At the RS-DDH level, ordered Cs0.4Na0.6Br (#12) shows a theoretical direct band gap of 6.762 eV. According to optB86b-vdW, PbCd2SSe2 (#8) has a theoretical direct band gap of 1.734 eV. At the evGW0@r2SCAN level, GeSe2 (#122) (with the lattice vectors of GeS2) shows a theoretical direct band gap of 2.048 eV. When unstrained GeSe2 (P21/c) is measured, the band gap is 2.5 eV (crystalline). At the GW (G0W0 from LDA) level, CHN5O3 (#9) shows a theoretical direct band gap of 6.522 eV. According to DFT (LDA), C12H4N2Se2 (P-1) has a theoretical direct band gap of 0.392 eV. According to r2SCAN+D3(BJ), C20H12I2N4O4 (#9) has a theoretical direct band gap of 1.304 eV. At the DSH+SOC level, C4H7I2NS2 (Cc) (+2.4% uniaxial strain along [010]) shows a theoretical direct band gap of 4.114 eV. At the hybrid DFT (HSE06) level, Ruddlesden-Popper Ba2ZrO4 (#139) shows a theoretical direct band gap of 4.820 eV. According to PBEsol+D3, N (#2) (uniaxial strain ε = +1.5% along [010]) has a theoretical direct band gap of 6.891 eV. Experiment gives N2 (Pa-3) an optical gap of 8.5 eV (film, 6 K, VUV absorption). At the rVV10 level, SrC2 (P-1) (on the lattice of CaC2) shows a theoretical direct band gap of 1.936 eV. According to evGW@r2SCAN, Mg2BiSbN4 (Pmn21) has a theoretical direct band gap of 2.629 eV. At the DFT-PBEsol level, CdP2 (#33) shows a theoretical direct band gap of 1.673 eV. Experiment gives CdP2 (P43212) a band gap of 2.02 eV (single crystal, 293 K).